Calculated properties

crystal & space group & system & functional & remark & result & lab value \\
\hline
orthorhombic CrMnTi & Amm2 & - & PBE & - & maximum site-projected spin moment 0.000 μB & - \\
KV3Ge2O9 & P63/mmc & - & PBE+U & - & maximum site-projected spin moment 1.890 μB & - \\
bixbyite-type vanadium sesquioxide & - & - & AM05 & - & maximum site-projected spin moment 1.972 μB & ordered moment = 0.71 μB (cubic bixbyite, for V, 4 K, neutron powder diffraction) \\
triclinic lithium manganese(III) oxide & P-1 & -4.5% biaxial (001) strain at constant perpendicular cell length & HSE06 & - & maximum site-projected spin moment 3.662 μB & unstrained LiMnO2 (Pmmn): ordered moment = 3.69 μB (for Mn, 11 K, neutron powder diffraction) \\
orthorhombic CoO4RbSi & Pnma & - & PBE+U & - & maximum site-projected spin moment 3.050 μB & - \\
orthorhombic Br3EuRb & Cmcm & - & PBE+U & - & maximum site-projected spin moment 6.740 μB & - \\
monoclinic ClMn2N & Pm & - & HSE06 & doubtful: differences from other cells or methods may come from unequal k-meshes, smearings or other settings & maximum site-projected spin moment 3.393 μB & - \\
rhombohedral BiFe2O6Ti & R3 & - & HSEsol & - & maximum site-projected spin moment 4.104 μB & - \\
MgMnTi2O6 & R3 & - & PBE+U & - & maximum site-projected spin moment 4.540 μB & - \\
rhombohedral CrF12IrK6 & R-3m & - & LDA & - & maximum site-projected spin moment 2.691 μB & - \\
orthorhombic Au2CoO4 & Pnma & - & PBE+U & - & maximum site-projected spin moment 2.670 μB & - \\
PbCaFeBiO6 & F-43m & - & revTPSS & - & maximum site-projected spin moment 2.468 μB & - \\
triclinic CoLi3Mn2O6 & P1 & - & r²SCAN & - & maximum site-projected spin moment 3.690 μB & - \\
tetragonal CoF4Ni & I4/mcm & - & r²SCAN & - & maximum site-projected spin moment 2.780 μB & - \\
hexagonal rubidium nickel tribromide & P63/mmc & lattice fixed to that of RbNiCl3 & PBEsol+U & - & maximum site-projected spin moment 1.571 μB & - \\
orthorhombic F6MnRbZn & Imma & - & PBE+U & - & maximum site-projected spin moment 3.820 μB & - \\
monoclinic Bi2O11V4 & C2/m & - & r²SCAN & - & maximum site-projected spin moment 1.090 μB & - \\
hexagonal Ge3O9TlV & P-6c2 & - & PBE+U & - & maximum site-projected spin moment 0.000 μB & - \\
Ca2CrPO6 & Cmc21 & - & r²SCAN & - & maximum site-projected spin moment 2.790 μB & - \\
orthorhombic nickel chromate & Cmcm & +1.6% (001) biaxial strain & LDA & - & maximum site-projected spin moment 1.033 μB; E_strained − E_unstrained 3.472 meV/atom; mean biaxial stress (tension positive) 3.617 GPa & - \\
tetragonal Co2O7SnSr2 & P-421m & - & PBE+U & - & maximum site-projected spin moment 2.940 μB & - \\
BiMnF6 & Cmme & - & r²SCAN & - & maximum site-projected spin moment 3.770 μB & - \\
perovskite rubidium manganese fluoride & Pm-3m & -4.5% biaxial (001) strain at constant perpendicular cell length & BLYP+U & - & maximum site-projected spin moment 4.603 μB & - \\
MnFeIn4O8 & F-43m & +1% biaxial strain in the (001) plane & PW91 & not the ground state & maximum site-projected spin moment 4.572 μB & - \\